ZrMn2 [Fd-3m] by MS2 -> volume 14.2 Å³/atom
ZrNiGe [Pnma], +3% uniaxial strain along [100] by PBEsol -> volume 15.5 Å³/atom
Ti3NbCu2 [P4/mmm], +2.4% biaxial strain in the (100) plane by PBEsol -> volume 14.8 Å³/atom
LaFe7O12 [Im-3] by MACE-MPA-0 (machine-learned potential) -> volume 11.0 Å³/atom
hexagonal Co3N by LDA -> volume 8.9 Å³/atom
C4H5N3Te [P-1] by r2SCAN+D3(BJ) -> volume 11.4 Å³/atom
C10H11NTe [P-1], at 1 GPa by rVV10 -> volume 9.8 Å³/atom; vs observed: C10H11NTe (P-1) at ambient pressure: volume = 11.24 Å³/atom (294 K, diffraction)
CS2 [Cmce], +3% biaxial strain in the (010) plane by PET-OMat-S+D3(BJ) (machine-learned potential) -> volume 26.4 Å³/atom
Na5H4F [R-3m], +1% biaxial strain in the (0001) plane by r²SCAN -> volume 13.5 Å³/atom
CdSr2O3 [Immm] by PBEsol -> volume 15.4 Å³/atom
UBi2 [P4/nmm] by MACE-MPA-0 (machine-learned potential) (remark: not the ground state) -> volume 30.0 Å³/atom; vs observed: volume = 29.33 Å³/atom (diffraction)
AgIn3As2Te2 [P-4m2] by PBEsol -> volume 30.6 Å³/atom
Ta3Pd [Cmmm], at 8 GPa by r²SCAN -> volume 16.5 Å³/atom
ZrTi3Se12 [Cm], +1% uniaxial strain along [100] by HSE06+D3 -> volume 22.5 Å³/atom
Al5N3PAs [Imm2] by r²SCAN -> volume 14.0 Å³/atom
In2Al6AsPSb6 [Cm], -4.5% biaxial strain in the (001) plane by HSE06 -> volume 26.8 Å³/atom
Hf4NbN4 [I4/m], at 10 GPa by PBEsol -> volume 11.9 Å³/atom
U2N2S [P-3m1] by PBEsol -> volume 15.5 Å³/atom
SrRh2Ga2 [Fddd] by PBEsol -> volume 19.9 Å³/atom
TlInB2O6 [R-3], -2% biaxial strain in the (11-20) plane by r²SCAN -> volume 10.8 Å³/atom
As2OS2 [P4/nmm] by rVV10 -> volume 17.8 Å³/atom
bcc Fe [Im-3m], +2% biaxial strain in the (110) plane by MACE-MPA-0 (machine-learned potential) -> volume 12.2 Å³/atom; vs observed: unstrained Fe (Im-3m): volume = 11.64 Å³/atom (10 K, diffraction)
Co3Pd2 [R-3m], spins ferromagnetic by r²SCAN -> volume 12.7 Å³/atom
α-WC, +3% uniaxial strain along [11-20] by HSE12s -> volume 10.4 Å³/atom; vs observed: unstrained WC (P-6m2): volume = 10.38 Å³/atom (300 K, diffraction)
C14H24Sn2 [C2/m] by HSE06+D3 -> volume 10.9 Å³/atom
BiMoN2 [R-3m] by MACE-MPA-0 (machine-learned potential) (remark: doubtful: it relaxed to a cell whose proportions differ from the given one's by over 8%) -> volume 13.3 Å³/atom
HI3 [P21/m] by HSE06+D3 -> volume 42.5 Å³/atom
Ba6TiO8 [Fm-3m] by HSE06 -> volume 20.0 Å³/atom
GaAl4BP6 [Cm], +2% uniaxial strain along [010] by MACE-MPA-0 (machine-learned potential) -> volume 19.5 Å³/atom
WRe2S2Se4 [Cm] by r2SCAN+D3(BJ) -> volume 19.7 Å³/atom
In2Ga2STe5 [Cm], +4.5% biaxial strain in the (100) plane by PBEsol -> volume 33.6 Å³/atom
Ba2SiSSe3 [P21/m] by SevenNet-l3i5+D3(BJ) (machine-learned potential) -> volume 28.8 Å³/atom